Computed values

Ru2IrNi2Al5 [P4mm], +3% uniaxial strain along [100] by DFT (LDA) => volume 12.5 Å³ per atom
Ca3WO6 [P21/c], -1.2% biaxial strain in the (100) plane by hybrid DFT (HSE06) => calculated band gap 4.77 eV [lab value: unstrained Ca3WO6 (P21/c): band gap 3.6 eV (powder, diffuse reflectance)]